Computed values

| compound | symmetry | case | functional | remark | result | expt. |
|---|---|---|---|---|---|---|
| SnHgAg<sub>2</sub>S<sub>3</sub>Se | P1, triclinic | - | PBEsol | - | V/N 24.8 Å3/atom | - |
| Al<sub>5</sub>Mn<sub>2</sub>Sc | I4/mmm, tetragonal | - | SOGGA11 | - | calculated bandgap energy 0.00 eV | - |
| Al<sub>3</sub>Ga<sub>4</sub>Sb<sub>4</sub>As<sub>3</sub> | Imm2, orthorhombic | - | r2SCAN | - | formation enthalpy -0.31 eV atom⁻¹ | - |
| TiNbGe2Si2 | F222 | - | optB88-vdW | - | V/N 15.8 Å3/atom | - |
| MoTiSi<sub>2</sub>C<sub>4</sub> | P3m1, trigonal | - | PET-OMat-S (machine-learned potential) | - | c<sub>44</sub> 41.84 GPa; polycrystalline Poisson's ratio ν (Hill average) 0.327; longitudinal acoustic velocity (polycrystalline average) 8.088 km s⁻¹; v<sub>t</sub> (polycrystal) 4.098 km s⁻¹; Debye temperature Θ<sub>D</sub> from the average sound velocity 601.4 K | - |
| hexaiodobenzene (C<sub>6</sub>I<sub>6</sub>) | - | ε<sub>biax</sub> = -2.25% in the (001) plane, all other strains zero | r²SCAN+D3(BJ) | - | electron effective mass m* 0.63 m₀ | - |
| Sn<sub>8</sub>Au<sub>2</sub>Pd<sub>3</sub>Cu | Pm, monoclinic | - | PET-OMat-S (machine-learned potential) | - | V/N 22.5 Å3/atom | - |
| Al<sub>4</sub>PbBaSe<sub>4</sub>Te<sub>4</sub> | C222, orthorhombic | - | HSE12 | - | calculated bandgap energy 2.79 eV | - |
| SnZrO<sub>4</sub> | Pmm2, orthorhombic | - | MACE-MPA-0+D3(BJ) (machine-learned potential) | - | V/N 12.8 Å3/atom | - |
| Pb<sub>4</sub>Sr<sub>2</sub>O<sub>4</sub>BrCl<sub>3</sub> | P1, triclinic | - | LDA | - | calculated bandgap energy 2.26 eV | - |
| Ga<sub>2</sub>CuIr<sub>2</sub>FeTi<sub>2</sub> | P-4m2, tetragonal | -1% biaxial strain parallel to (001) | MACE-MPA-0 (machine-learned potential) | - | V/N 13.7 Å3/atom | - |
| HfSrN<sub>2</sub>O<sub>8</sub> | P-3, trigonal | - | PBEsol | without LO-TO splitting | highest phonon wavenumber at q = 0 (without LO–TO splitting) 1132 1/cm | - |
| Ti<sub>2</sub>WS<sub>6</sub> | P-31m, trigonal | - | PBEsol | doubtful | near-E<sub>F</sub> spin polarization -8.20 % | - |
| C2H12Ga2N2 | P21/c | - | rVV10 | - | minimum optical phonon frequency ω<sub>min</sub> at the Γ point (imaginary modes negative) 38.48 1/cm | - |
| Rh<sub>3</sub>Cr<sub>2</sub> | I4/mmm, tetragonal | [110]–[001] shear strain: +2.25% | TPSS | - | average DOS within approximately ±0.2 eV of the Fermi level 0.982 states/eV per atom | - |
| B19 RhMo | - | +1.2% strain applied along the [100] axis | PBEsol | - | V/N 14.4 Å3/atom | - |
| AuAg<sub>2</sub>K<sub>3</sub>As<sub>2</sub> | C2/m, monoclinic | ε<sub>biax</sub> = +2.4% in the (001) plane, all other strains zero | r2SCAN | - | calculated min. direct gap 1.331 eV | - |
| Al<sub>3</sub>Pd<sub>7</sub> | C2/m, monoclinic | ε<sub>biax</sub> = -2.4% in the (010) plane, all other strains zero | r²SCAN+SOC | - | calculated bandgap energy 0.00 eV | - |
| Au5Zn4Ge | P4/mmm | - | HSE06 | - | minimum optical phonon frequency ω<sub>min</sub> at the Γ point (imaginary modes negative) 29.34 1/cm | - |
| Ni<sub>2</sub>Mn | Pnma, orthorhombic | - | r2SCAN | - | magnetic moment 0.05 μB per atom | - |
| ZrAlAgTe<sub>4</sub> | I-4, tetragonal | - | PBEsol | - | V/N 32.5 Å3/atom | - |
| PbRb<sub>2</sub>Te<sub>2</sub> | Ibam, orthorhombic | - | PET-OMat-S (machine-learned potential) | - | V/N 48.7 Å3/atom | - |
| InZnCa | C2/m, monoclinic | - | PBEsol | - | V/N 23.1 Å3/atom | - |
| ZnLiNaTe<sub>2</sub> | P3m1, trigonal | ε<sub>biax</sub> = +3% in the (0001) plane, all other strains zero | r2SCAN | - | calculated min. direct gap 1.207 eV | - |
| Ti<sub>2</sub>SrBaO<sub>6</sub> | P4/mmm, tetragonal | -0.8% biaxial strain parallel to (001) | PBEsol | - | strain energy 2.048 meV/atom; mean biaxial stress (tension positive) -3.108 GPa | - |
| Rh<sub>3</sub>Li<sub>2</sub>NaTe<sub>6</sub> | R-3, rhombohedral | - | r2SCAN | - | V/N 23.4 Å3/atom | - |
| K2Ti4O9 | C2/m | +2.4% uniaxial strain along [010] | HSE06 | - | calculated bandgap energy 4.84 eV | unstrained K2Ti4O9 (C2/m): band gap = 3.54 eV (optical absorption edge) |
| Mn2Ag2AsS6 | C2/m | spins alternating (001) planes | PBEsol | - | magnetic moment 0.00 μB per atom | - |
| double perovskite WCoCa<sub>2</sub>O<sub>6</sub> | - | nonmagnetic calculation | SOGGA | doubtful: it includes the strain energy of another functional's geometry | E − E(FM start) 149.7 meV per Co atom | - |
| GaFeCu<sub>2</sub>Se<sub>4</sub> | I-42m, tetragonal | - | PBEsol+DMFT | - | largest local d moment surviving at long times in the paramagnet 3.084 Bohr magnetons; largest equal-time local magnetic moment of any d shell 3.198 Bohr magnetons | - |
| InK<sub>2</sub> | P6/mmm, hexagonal | - | LAK | - | average DOS within approximately ±0.2 eV of the Fermi level 0.642 states/eV per atom; average band velocity magnitude at E<sub>F</sub> 3.914 10⁵ m/s | - |
| Cu<sub>4</sub>Cd<sub>3</sub>Rh | I4/mmm, tetragonal | - | HSE06 | - | formation enthalpy -0.02 eV atom⁻¹ | - |